DFT results

WC-type NbN in P-6m2
functional: MACE-MPA-0 (machine-learned potential)
K0: 408 GPa
measured: NbN (hexagonal epsilon-NbN, P63/mmc): bulk modulus 373.3 GPa (ceramic, 300 K, ultrasonic interferometry)

Ga4P3Sb in Amm2
functional: PBE
K0: 64 GPa

SrPbHf2O6 in P4/mmm
functional: SevenNet-l3i5 (machine-learned potential)
K0: 164 GPa

YVO3 in Pm-3m, #221
functional: PBEsol
K0: 221 GPa

B2 CoAl, same cell size and shape as CoFe
functional: CHGNet 0.3.0 (machine-learned potential)
K0: 192 GPa
measured: unstrained CoAl (Pm-3m): bulk modulus 162 GPa

Co in Fm-3m, #225
functional: r2SCAN
K0: 208 GPa
measured: bulk modulus 182 GPa (300 K)

CrFePd6 in I4mm, #107
functional: SevenNet-0 (machine-learned potential)
K0: 169 GPa

MgCd2Se3 in P63mc, #186
functional: PBE
K0: 45 GPa

Si4Ge5C in R3m
functional: PET-MAD-S 1.6 (machine-learned potential)
K0: 87 GPa

GeSi3 in P-4m2, #115
functional: r2SCAN
K0: 91 GPa

GeSi9 in I-4, #82
functional: GFN1-xTB (tight binding)
K0: 82 GPa

Ru2NiAl in Fm-3m, #225
functional: SevenNet-l3i5 (machine-learned potential)
K0: 238 GPa